{"formula": "CuGa3P2Se2", "sg": "P-4m2", "xc": "r2SCAN+rVV10", "volume per atom [Å³/atom]": 20.8}
{"formula": "K3Ag3Bi2", "sg": "R-3m", "xc": "LDA", "volume per atom [Å³/atom]": 28.8}
{"formula": "Ni2TaAl3", "sg": "Cmmm", "xc": "HSE06", "volume per atom [Å³/atom]": 13.6}
{"formula": "Ir4Co", "sg": "R-3m", "xc": "HSE06", "volume per atom [Å³/atom]": 13.8}
{"formula": "SnGe3Se2Te2", "sg": "Cm", "xc": "r2SCAN", "volume per atom [Å³/atom]": 27.1}
{"formula": "wurtzite ZnS", "case": "pressure: 6 GPa", "experiment": "ZnS (P63mc) at ambient pressure: volume = 19.81 Å³/atom (diffraction)", "xc": "PET-OMat-S (machine-learned potential)", "volume per atom [Å³/atom]": 18.8}
{"formula": "RbNaS", "sg": "P4/nmm", "case": "ε_[001] = -1%, uniaxial", "experiment": "unstrained RbNaS (P4/nmm): volume = 27.78 Å³/atom (diffraction)", "xc": "PBEsol", "volume per atom [Å³/atom]": 27.1}
{"formula": "In2S", "sg": "Cmcm", "xc": "r2SCAN", "volume per atom [Å³/atom]": 24.7}
{"formula": "AgAl", "sg": "Pm", "experiment": "AgAl (R-3m): volume = 17.18 Å³/atom (diffraction)", "xc": "N12", "volume per atom [Å³/atom]": 16.4}
{"formula": "Rb2CdF6", "sg": "Fm-3m", "xc": "PBEsol", "volume per atom [Å³/atom]": 17.7}
{"formula": "TaNiAl2", "sg": "P4/mmm", "xc": "mBEEF", "volume per atom [Å³/atom]": 13.8}
{"formula": "Hf3ZrTi2N6", "sg": "P-6m2", "xc": "rVV10", "volume per atom [Å³/atom]": 11.4}
{"formula": "rhombohedral LaAlO3", "sg": "R-3c", "experiment": "volume = 11.05 Å³/atom (diffraction)", "xc": "r2SCAN", "volume per atom [Å³/atom]": 10.9}
{"formula": "CaCdPH", "sg": "R-3m", "xc": "PBEsol", "volume per atom [Å³/atom]": 18.2}
{"formula": "MgCN2", "sg": "R-3m", "xc": "PBEsol", "remark": "doubtful: it relaxed to a cell whose proportions differ from the given one's by over 8%", "volume per atom [Å³/atom]": 10.8}
{"formula": "FePt2Ni", "sg": "P4/mmm", "case": "ε_[001] = -0.75%, uniaxial", "xc": "HSE06", "volume per atom [Å³/atom]": 13.7}
{"formula": "MgSiF6", "sg": "Fm-3m", "xc": "PBEsol", "volume per atom [Å³/atom]": 12.4}
{"formula": "Mn4Rh4Bi3Sb", "sg": "P-43m", "xc": "SevenNet-l3i5 (machine-learned potential)", "volume per atom [Å³/atom]": 20.0}
{"formula": "K2TlInI4", "sg": "P2/m", "xc": "r2SCAN+rVV10", "volume per atom [Å³/atom]": 42.5}
{"formula": "Cd5HgSe2Te4", "sg": "C2", "xc": "r2SCAN+D3(BJ)-ATM", "volume per atom [Å³/atom]": 32.6}
{"formula": "Ca6ZrSe8", "sg": "Fm-3m", "case": "pressure: 2 GPa", "xc": "PBEsol0", "volume per atom [Å³/atom]": 25.5}
{"formula": "Ti2IrRh3Sn2", "sg": "C222", "xc": "PBEsol", "volume per atom [Å³/atom]": 15.3}
{"formula": "LiAlC", "sg": "F-43m", "xc": "MS2", "volume per atom [Å³/atom]": 9.8}
{"formula": "Hf3VSi2", "sg": "Cmmm", "xc": "MACE-MPA-0 (machine-learned potential)", "volume per atom [Å³/atom]": 17.3}
{"formula": "GeS", "sg": "P2_13", "experiment": "GeS (Pnma): volume = 20.54 Å³/atom (diffraction)", "xc": "HSE06", "volume per atom [Å³/atom]": 23.1}
{"formula": "In2BNAs2", "sg": "Cm", "xc": "PET-OMat-S (machine-learned potential)", "volume per atom [Å³/atom]": 19.1}
{"formula": "GaAl3SbAs3", "sg": "P3m1", "xc": "HSE06", "volume per atom [Å³/atom]": 24.5}
{"formula": "Y2H2ClI3", "sg": "P3m1", "xc": "r2SCAN+D3(BJ)", "volume per atom [Å³/atom]": 24.8}
{"formula": "Cs2NiF5", "sg": "P4/mmm", "case": "-3.6% uniaxial strain along [001]", "xc": "HSE06", "volume per atom [Å³/atom]": 21.2}
{"formula": "C14 Be2W", "xc": "PET-OMAD-S (machine-learned potential)", "volume per atom [Å³/atom]": 10.3}
{"formula": "RuP4", "sg": "C222_1", "experiment": "RuP4 (P-1): volume = 15.44 Å³/atom (diffraction)", "xc": "PBEsol", "volume per atom [Å³/atom]": 15.2}
{"formula": "RbMgZnBO3Br2", "sg": "R3", "xc": "mBEEF", "volume per atom [Å³/atom]": 24.2}